Within r2SCAN, potassamide (P21/m, no. 11) (gap: G0W0, wavelength: 589, thickness: 500) is found to have a calculated Kane energy parameter of the lowest vertical band-to-band transition of 1.48 eV.
Within HSE06, NaMo2F7 (Fm-3m, no. 225) is found to have a net magnetic moment μ of 0.00 μ_B/atom.
Within PBE, MgNiMn2F8 (P2, no. 3) is found to have a mean atomic volume of 12.3 Å3/atom.
Within HSE06, RbAgHgTe2 (I-4m2, no. 119) is found to have a calculated minimum vertical gap between the valence and conduction bands of 0.98 eV.
Within r2SCAN+U, Ag5Mn4O10 (P1, no. 1) is found to have an E_f of -1.14 eV/atom.
manganese diantimonide (I4/mcm, no. 140) was studied in PBE, where its E_f equals 0.08 eV/atom.
Within r2SCAN, Ca2Pt2Hg (C2/c, no. 15) is found to have a net magnetic moment μ of 0.00 μ_B/atom.
Within PBE, Cs2NaBi (Cmcm, no. 63) is found to have a net magnetic moment μ of 0.00 μ_B/atom.
Within r2SCAN+U, CsFeCl3F (Pmma, no. 51) is found to have a net magnetic moment μ of 0.00 μ_B/atom.
Within r2SCAN+rVV10, Sn4As3 (R-3m, no. 166) is found to have a mean atomic volume of 24.9 Å3/atom. When it is measured, the volume is 24.76 Å³/atom (diffraction).
Within r2SCAN, BaCo(CO3)2 (R-3m, no. 166) is found to have a D_calc of 4.30 g/cm^3, an E_hull (compound itself excluded from the hull) of 29 meV atom⁻¹ and an E_coh of 5.79 eV/atom.
LuAgOTe (P4bm, no. 100) was studied in r2SCAN+D4, where its D_calc equals 9.05 g/cm^3 and its E_hull (compound itself excluded from the hull) equals 58 meV atom⁻¹.